Formula, Symmetry, Case, lab value, Method, Remark, Result
MnFe3, Pmm2, +0.8% biaxial strain parallel to (010), -, PBEsol, -, length of lattice vector a 2.457 Å; length of lattice vector b 3.842 Å; length of lattice vector c 4.251 Å; volumetric mass density 9.203 g cm⁻³; average nearest-neighbour interatomic distance 2.385 Å; shortest bond length from Mn to its first coordination sphere 2.386 Å
Sr2Ga3Al5, P2, -3.6% strain applied along the [001] axis, -, PBEsol, -, longest Ga–X distance (X = first-shell neighbor) 2.673 Å; mean lateral strain ε_lat 1.021 %
MoV3Se8, C2/m, -2.4% biaxial strain parallel to (001), -, PET-OMat-S (machine-learned potential), -, volume per atom 18.8 Å3/atom
Fe2PtNi, Pmmm, lattice fixed to that of Ru2PtNi, -, PBEsol, -, total magnetic moment per atom 1.64 μB/atom
In4Al4As7Sb, Pm, -0.5% biaxial strain parallel to (001), -, PBE, -, computed band gap 0.28 eV
PdNi3SiGe3, Pm, -, -, MACE-MPA-0 (machine-learned potential), -, GH 54.31 GPa; Hill-averaged Young's modulus 143.2 GPa; Poisson's ratio (Voigt–Reuss–Hill average) 0.319; polycrystalline longitudinal elastic wave velocity vl 5.093 km/s; vt (polycrystal) 2.628 km/s; Debye temperature from elastic wave velocities 363.9 K
PbSi6C7, R3m, -1% biaxial strain parallel to (0001), -, PBEsol, -, electronic DOS in a window of about ±0.4 eV centered on the Fermi energy 0.041 states/eV per atom; E_strain 3.687 meV atom⁻¹; average in-plane stress (tensile positive) -5.210 GPa
pyrochlore lutetium hafnate, Fd-3m, -, -, MACE-MPA-0 (machine-learned potential), -, GH 104.7 GPa; Hill-averaged Young's modulus 266.0 GPa; C11 359.1 GPa; C12 110.5 GPa; C44 93.29 GPa; Poisson's ratio (Voigt–Reuss–Hill average) 0.271
Co5Ge2Si3, C2/m, +0.75% biaxial strain parallel to (001), -, PBEsol, -, volume per atom 11.1 Å3/atom
GeSi2O6, C2, "uniaxial ε_[100] = +2.4%, ε⊥ = 0", -, PET-OMat-S (machine-learned potential), -, E_strain 1.895 meV atom⁻¹; uniaxial tensile stress (negative in compression) 1.858 GPa
AuCu2Co, F-43m, -, -, PBE, -, electronic DOS in a window of about ±0.2 eV centered on the Fermi energy 1.524 states/eV per atom; mean magnitude of the group velocity on the Fermi surface 1.687 10⁵ m/s; spin polarization around the Fermi energy -79.60 %; largest on-site spin moment 1.752 μB
Sc3GaO6, R3, on the lattice of In3GaO6, -, PBEsol, doubtful, electron effective mass 1.66 mₑ
anatase-type zirconia, -, +1.5% strain applied along the [001] axis, unstrained ZrO2 (P21/c): volume = 11.72 Å³/atom (diffraction), WC, -, volume per atom 14.3 Å3/atom
BaCaF4, R-3m, -, -, PBE, -, volume per atom 17.5 Å3/atom
Cs2FBr, P4/mmm, -, -, LDA, -, formation energy -2.45 eV/atom
Sr2Ge2As3Cl3, Cm, lattice fixed to that of Sr2Sn2As3Cl3, -, PBE, -, average nearest-neighbour interatomic distance 2.709 Å; average first-shell bond length around the Ge site 2.914 Å
In2AlAsSb2, P3m1, pressurized to 6 GPa, -, SevenNet-l3i5+D3(BJ) (machine-learned potential), without LO-TO splitting, ω_max(Γ) 388 cm⁻¹
Li2ClI, R-3m, -1.2% biaxial strain parallel to (10-10), -, PBE, -, volume per atom 22.0 Å3/atom
BaSnO3 (barium stannate), R-3c, -, -, PBE, -, energy difference ΔE with respect to the Imma phase 0.00 meV atom⁻¹
wurtzite boron arsenide, P63mc, -, BAs (F-43m): band gap = 1.8 eV (approximate value), HSE06@PBE, -, computed band gap 1.79 eV
SnSeS, P1, -, -, r2SCAN+D3(BJ), -, harmonic average of the effective mass of holes over crystal directions 0.658 mₑ
BaSrRu2O6, P4/mmm, -3% biaxial strain parallel to (001), -, PBE, -, length of lattice vector a 3.890 Å; length of lattice vector c 8.246 Å; volumetric mass density 6.960 g cm⁻³; average nearest-neighbour interatomic distance 2.130 Å; shortest bond length from O to its first coordination sphere 1.946 Å; longest O–X distance (X = first-shell neighbor) 2.088 Å
Ti3PtSi4, Pm, -, -, PBEsol, -, formation energy -0.66 eV/atom
NbW3S8, Pmm2, +1% biaxial strain parallel to (010), -, PBEsol, doubtful, electronic DOS in a window of about ±0.4 eV centered on the Fermi energy 0.227 states/eV per atom
Ge2C, Imma, -, -, PBE, -, electronic DOS in a window of about ±0.2 eV centered on the Fermi energy 0.358 states/eV per atom
WMoS4, Cm, -1.2% biaxial strain parallel to (100), -, PBE, -, harmonic average of the effective mass of holes over crystal directions 0.759 mₑ
theta-tantalum nitride, P-6m2, -, volume = 10.78 Å³/atom (diffraction), LDA, -, volume per atom 10.4 Å3/atom
Pt3NiSi4, Pm, -, -, PBEsol, -, electronic DOS in a window of about ±0.2 eV centered on the Fermi energy 0.265 states/eV per atom
Ga2AsBr, R3m, +0.5% biaxial strain parallel to (0001), -, LDA, -, lowest zone-center optical phonon frequency (negative if imaginary) 36.23 cm⁻¹
CSi2O6, C2, -, -, PBE+D3(BJ), -, electron effective mass 0.53 mₑ
PbO (lead(II) oxide), -, nanosheet, -, LDA, -, ionization energy 4.85 eV
VS2, P42/mnm, -, -, AM05, -, electronic DOS in a window of about ±0.2 eV centered on the Fermi energy 0.758 states/eV per atom